Ca3MgF8 (Pm-3m) was studied in vdW-DF-cx, where its atomic volume equals 12.8 Å3/atom.
Within DFT-PBEsol, hcp copper (P6_3/mmc) is found to have an atomic volume of 11.3 Å3/atom. In the lab, Cu (Fm-3m) shows a volume of 11.60 Å³/atom (diffraction).
NiAg (Pm-3m) was studied in DFT-PBEsol, where its atomic volume equals 13.4 Å3/atom.
In4P2AsSb (Pm) was studied in PET-OMAD-S (machine-learned potential), where its atomic volume equals 28.3 Å3/atom.
La4AgHgCu2Sb8 (I-42m) was studied in DFT-PBE, where its atomic volume equals 26.4 Å3/atom.
Within PET-OMat-S (machine-learned potential), KN3 (potassium azide) (C2/m) is found to have an atomic volume of 21.3 Å3/atom. In the lab, KN3 (I4/mcm) shows a volume of 16.62 Å³/atom (diffraction).
Within vdW-DF-cx, cubic cadmium selenide (F-43m) is found to have an atomic volume of 28.2 Å3/atom. In experiments on CdSe (P63mc), the volume is 28.05 Å³/atom (diffraction).
Within SevenNet-l3i5 (machine-learned potential), LiAuSn (P6_3/mmc) is found to have an atomic volume of 20.0 Å3/atom. When LiAuSn (P63/mmc) is measured, the volume is 19.01 Å³/atom (diffraction).